First-principles data

Q: What does PBE+D3(BJ) give for SnVTe4 (P3m1) (spins ferromagnetic)?
A: The total magnetic moment per atom is 0.25 μB/atom.

Q: What does GFN1-xTB (tight binding) give for Mo3WS8 (Pmm2) (+0.8% biaxial strain in the (001) plane) (remark: doubtful: it relaxed to a cell whose proportions differ from the given one's by over 8%)?
A: The hole effective mass mh* harmonically averaged over directions is 0.999 m₀, the total energy per atom referenced to zero strain is 0.864 meV/atom and the mean biaxial stress (tension positive) is 0.960 GPa.

Q: What does PBE give for PdNi3 (P-6m2)?
A: The density is 9.581 g/cm³, the mean nearest-neighbor separation is 2.503 Å, the unit-cell parameter a is 2.611 Å, the cell parameter along the c axis is 8.296 Å and the mean bond length between the Ni site and its 12 nearest neighbours is 2.571 Å.

Task: estimate the r2SCAN result for a sheet of TaWMoS6 (+1.2% biaxial strain in its plane).
Answer: wavenumber of the lowest-lying optical phonon at the Brillouin zone centre (negative if imaginary) 92.98 cm⁻¹

Task: estimate the GFN1-xTB (tight binding) result for a sheet of MoSSe (+0.5% biaxial strain in its plane).
Answer: calculated smallest direct gap 1.312 eV

Task: estimate the PBE0@PBE result for orthorhombic barium iodide.
Answer: calculated VBM–CBM gap 5.19 eV

Q: What does PW91 give for TiN (titanium nitride) (Fm-3m) (on the lattice of TiC)?
A: The DOS within ~0.2 eV of EF is 0.465 states/eV per atom and the Fermi velocity averaged over the Fermi surface is 6.561 10⁵ m/s.

Task: estimate the PBE result for Mg7MnAs4 (P-42m).
Answer: V/N 23.0 A^3/atom

Task: estimate the PBEsol result for BiK2SbS4 (C2/m).
Answer: electron band mass 0.24 m₀

Q: What does PBEsol give for simple cubic silicon?
A: The V/N is 15.9 A^3/atom.
Measurements on Si (Fd-3m) find a volume of 20.02 Å³/atom (diffraction).

Task: estimate the WC result for a sheet of Hf3S4Se2 (+1.5% biaxial strain in its plane) (remark: doubtful).
Answer: electron band mass 0.44 m₀

Q: What does PBE give for Na2AgCuO4 (Amm2)?
A: The longest center-to-vertex distance in the Na coordination polyhedron is 2.610 Å.

Q: What does PET-OMAD-S+D3(BJ) (machine-learned potential) give for wurtzite GaN (P63mc) (+2.4% biaxial strain in the (10-10) plane, other dimensions held)?
A: The total energy per atom referenced to zero strain is 17.33 meV/atom and the mean biaxial stress (tension positive) is 9.745 GPa.

Task: estimate the PBE result for a sheet of W2S3Se (+1% biaxial strain in its plane) (remark: doubtful).
Answer: ionization potential (IP) 5.71 eV

Q: What does r²SCAN+D3(BJ) give for SnGe3O8 (Cmmm) (-3% uniaxial strain along [001])?
A: The hole effective mass mh* harmonically averaged over directions is 1.373 m₀, the total energy per atom referenced to zero strain is 13.19 meV/atom and the applied uniaxial stress (σ > 0 for tension) is -14.20 GPa.

Q: What does vdW-DF-C09 give for CuMgO2 (P3m1)?
A: The DOS within ~0.4 eV of EF is 0.552 states/eV per atom.